Calculations on antifluorite dipotassium selenide (#225) with r2SCANh yield a volume of 37.7 Å³ per atom. Experiment gives it a volume of 37.69 Å³/atom (diffraction). Calculations on cubic Mn1 Pd1 (#221) with DFT (r2SCAN) yield a spin moment of Mn of 4.12 μB. As measured, Mn1 Pd1 (CuAuI type, P4/mmm) has an ordered moment of 4.4 μB (for Mn, 298 K, neutron diffraction). With r2SCAN+D3, we obtain for tetragonal bismuth copper selenium oxide (#129) a longitudinal speed of sound of 3.96 km/s, a transverse speed of sound of 2.03 km/s and a Debye temperature of 262 K. Experiment gives it a longitudinal speed of sound of 3.29 km/s (298 K), a transverse speed of sound of 1900 m/s and a Debye temperature of 243 K (polycrystal, from elastic constants, from ultrasonic speeds of sound). With r2SCAN0, we obtain for face-centered cubic iridium a bulk modulus of 419 GPa. When it is measured, the bulk modulus is 326 GPa (powder, synchrotron XRD in diamond anvil cell). With CAM-B3LYP, we obtain for SrCu2O2 (I41/amd) (on the r2SCAN structure) a calculated band gap of 6.14 eV. In the lab, it shows a band gap of 3.3 eV (298 K). Calculations on cubic sodium wolframate (#227) with r2SCAN0 (remark: of the electrons alone, at long wavelengths) yield a refractive index of 1.62 and a birefringence of 0.000. Experiment gives it a refractive index of 1.679 (powder, at 589 nm, grain immersion). Calculations on Mn2ZnAs2 (P-3m1) with DFT-PBEsol yield a volume of 16.7 Å³ per atom. Experimentally, Mn2ZnAs2 (P-3m1) has a volume of 19.13 Å³/atom (diffraction). Calculations on millerite (nickel sulphide) (#160) with PBE0 yield a volume of 14.8 Å³ per atom. In the lab, NiS (R3m) shows a volume of 13.96 Å³/atom (diffraction). With PBE0, we obtain for γ′-Ni3Al (Pm-3m) an elastic constant C33 of 249 GPa, an elastic constant C44 of 141 GPa and an elastic constant C66 of 141 GPa. In experiments on Ni3Al (Pm-3m), the C44 is 120 GPa (γ'). Calculations on orthorhombic Cu3 K3 S7 Th2 (#63) with vdW-DF3-opt2 yield a formation energy of -1.40 eV per atom. With r2SCANh, we obtain for tetragonal KN3 (I4/mcm) a lattice constant a of 6.092 Å and a lattice constant c of 7.012 Å. When it is measured, a = 6.106, c = 7.07 Å. With revPBE, we obtain for cubic uranium(IV) oxide an elastic constant C33 of 358 GPa, an elastic constant C44 of 60.4 GPa and an elastic constant C66 of 60.4 GPa. Experimentally, it has a C44 of 60 GPa (fluorite). With RPBE, we obtain for tetragonal lithium yttrium fluoride (#88) a highest phonon at Γ with LO-TO splitting of 526 cm⁻¹. Calculations on monoclinic Ge2 Na2 S6 Zn1 (#9) with DFT-PBE (remark: it relaxed far from the starting structure) yield a volume of 24.5 Å³ per atom. As measured, Ge2 Na2 S6 Zn1 (Cc) has a volume of 22.68 Å³/atom (293 K, diffraction). Calculations on LiSn2As2 (R-3m) with r2SCAN+rVV10 yield a formation energy of -0.31 eV per atom. With BEEF-vdW, we obtain for tetragonal Ge3 V5 (#140) a spin moment of V of 0.00 μB. With revPBE, we obtain for cubic perovskite barium zirconium oxide a static dielectric constant of 97.3. Experimentally, it has a static permittivity of 43 (perovskite, 298 K). Calculations on skutterudite rhodium triantimonide with PBE0 yield an isotropic shear modulus of 67.7 GPa, an isotropic Young's modulus of 167 GPa, an isotropic Poisson's ratio of 0.233, an elastic constant C11 of 213 GPa, an elastic constant C12 of 50.5 GPa and an elastic constant C13 of 50.5 GPa. Calculations on triclinic S11 Ta2 Tl4 (#2) with DFT (r2SCAN) yield a cohesive energy of 4.02 eV per atom. Calculations on Na2CdGe2Se6 (Cc) with RPBE (remark: it relaxed far from the starting structure) yield a calculated band gap of 1.58 eV. Calculations on Rb2CO3 (P21/c) with r2SCAN+D4 yield a formation energy of -1.90 eV per atom. In the lab, it shows a formation enthalpy of -269 kcal/mol (single crystal, 298 K). Calculations on tetragonal Gd1 Rh2 Si2 (#139) with r2SCAN0 (remark: in its own antiferromagnetic order) yield a magnetic moment of 0.00 μB per atom. Calculations on AuCu3-type YPd$_3$ with B3LYP yield a lattice constant a of 4.168 Å. Experimentally, YPd3 (Pm-3m) has a = 4.069 Å. Calculations on tremolite Ca$_2$Mg$_5$Si$_8$O$_{22}$(OH)$_2$ with HSEsol yield a volume of 10.9 Å³ per atom. Experimentally, it has a volume of 11.03 Å³/atom (diffraction).